Compound & Space group & Case & Functional & Remark & Result & experiment \\
\hline
GaPSiTe & P3m1 & - & PET-OMat-S+D3(BJ) (machine-learned potential) & - & Hill-averaged shear modulus G$_{H}$ 28.13 GPa; Hill Young's modulus E$_{H}$ 67.75 GPa; C11 118.1 GPa; C12 29.80 GPa; C13 16.45 GPa; C33 37.66 GPa & - \\
Ta2WTi & Fm-3m & - & PBEsol & - & cell volume per atom 16.7 Å³/atom & - \\
Hf$_{2}$CrPd & Fm$\bar{3}$m, No. 225 & - & PET-OMat-S (machine-learned potential) & - & bulk elastic modulus 152 GPa & - \\
Sc$_{2}$Co$_{3}$PtAg$_{2}$ & Fmmm, No. 69 & - & PBEsol & - & ΔH$_{f}$ -0.20 eV/atom & - \\
Cs$_{2}$K$_{2}$TiTe$_{4}$ & C222, No. 21 & - & r2SCAN & doubtful & hole eff. mass (directional harmonic avg.) 2.102 m_e & - \\
Co$_{2}$MnAl & P4/mmm, No. 123 & - & HSE06 & - & net spin moment 1.62 μ_B/atom & Co2MnAl (Fm-3m): saturation moment per atom 1.018 μB \\
BeO & P42/mnm & +3% uniaxial strain along [100] & LDA & - & strain energy E$_{s}$ 5.239 meV per atom; stress along the uniaxial loading direction (positive for tension) 8.418 GPa & - \\
Sb$_{2}$Te$_{5}$ & Fdd2, No. 43 & - & MACE-MPA-0 (machine-learned potential) & - & ΔH$_{f}$ -0.01 eV/atom & - \\
K$_{2}$PtS$_{2}$ & Cmc2$_{1}$, No. 36 & - & GW (G₀W₀@HSE06) & - & theoretical direct band gap 3.674 eV & - \\
AlBN$_{2}$ & Cm, No. 8 & (010)-plane biaxial strain: +0.5% & LDA & - & theoretical band gap E$_{g}$ 2.26 eV & - \\
Ba$_{2}$RhVO$_{6}$ & Fm$\bar{3}$m, No. 225 & - & WC & - & cell volume per atom 12.3 Å³/atom & - \\
TiPdTe4 & P-3m1 & - & r2SCAN & doubtful & isotropically averaged Drude plasma energy 2.251 eV; unscreened plasma energy in the basal plane 2.343 eV; c-axis unscreened plasma energy 2.053 eV & - \\
MnAlSn & Pnma, No. 62 & (001)-plane biaxial strain: +1.6% & r2SCAN & - & theoretical band gap E$_{g}$ 0.72 eV & - \\
Cs$_{4}$Mg$_{2}$Pb$_{2}$As$_{3}$P & Fmm2, No. 42 & - & HSE06 & - & cell volume per atom 34.7 Å³/atom & - \\
BaCu$_{2}$Al & R$\bar{3}$m, No. 166 & +0.75% uniaxial deformation along [0001] & HSE06 & - & minimum optical phonon frequency ω$_{min}$ at the Γ point (imaginary modes negative) 52.05 cm-1 & - \\
GaAlS$_{2}$Se & Cm, No. 8 & -1.2% uniaxial deformation along [010] & HSE06 & - & theoretical band gap E$_{g}$ 3.01 eV & - \\
PdNi$_{2}$Al & P4/mmm, No. 123 & - & r²SCAN+rVV10 & - & ΔH$_{f}$ -0.45 eV/atom & - \\
ZnHOF & Pmn2$_{1}$, No. 31 & - & r2SCAN & - & ΔH$_{f}$ -1.80 eV/atom & - \\
FeNiSi$_{2}$ & P4/mmm, No. 123 & - & HSE06 & - & ΔH$_{f}$ -0.19 eV/atom & - \\
Na$_{2}$SrGeBr$_{6}$ & R3, No. 146 & - & HSE06 & - & minimum optical phonon frequency ω$_{min}$ at the Γ point (imaginary modes negative) 48.01 cm-1 & - \\
CaFeRuGe2 & I-4m2 & - & optB86b-vdW & - & ΔH$_{f}$ -0.41 eV/atom & - \\
VIr$_{2}$Zn & P4/mmm, No. 123 & (001)-plane biaxial strain: +1% & r2SCAN & - & cell volume per atom 13.8 Å³/atom & - \\
Li$_{2}$BaMg$_{2}$Ga$_{2}$ & R$\bar{3}$m, No. 166 & - & PET-OMAD-S (machine-learned potential) & - & minimum optical phonon frequency ω$_{min}$ at the Γ point (imaginary modes negative) 61.35 cm-1 & - \\
VCo & Cmmm, No. 65 & - & AM05 & - & DOS within ~0.4 eV of E$_{F}$ 1.198 states/eV per atom & - \\
In$_{6}$P$_{3}$AsSb$_{2}$ & P3m1, No. 156 & - & PBEsol & without LO-TO splitting & ω$_{max}$(Γ) 308 cm-1 & - \\
Sr$_{2}$Sc$_{2}$O$_{5}$ & C2/m, No. 12 & - & r²SCAN+D3(BJ)-ATM & - & theoretical direct band gap 3.973 eV & - \\
Sr3AuN & Pm-3m & - & PET-OMAD-S (machine-learned potential) & without LO-TO splitting & ω$_{max}$(Γ) 225 cm-1 & - \\
Hg$_{2}$Pb$_{2}$AsP$_{2}$Sb & C2, No. 5 & cell parameters taken from Cd$_{2}$Pb$_{2}$AsP$_{2}$Sb & PBEsol & - & DOS within ~0.2 eV of E$_{F}$ 0.137 states/eV per atom & - \\
SrPb$_{5}$Te$_{6}$ & C2/m, No. 12 & - & PET-OMat-S (machine-learned potential) & - & ΔH$_{f}$ -0.63 eV/atom & - \\
Cs$_{3}$RbAu$_{2}$P$_{2}$ & Pm, No. 6 & - & HSE06 & - & theoretical direct band gap 1.428 eV & - \\
Sr$_{3}$ZnN$_{2}$O & P4/mmm, No. 123 & - & revM06 & - & theoretical band gap E$_{g}$ 3.21 eV & - \\
LiAg$_{2}$SO$_{4}$F & P$\bar{4}$2m, No. 111 & - & SevenNet-l3i5 (machine-learned potential) & doubtful: the cell and its end members may not have kept one structure & formation energy referenced to the P$\bar{4}$3m phases of Ag$_{3}$SO$_{4}$F and Li$_{3}$SO$_{4}$F 20.57 meV per atom & - \\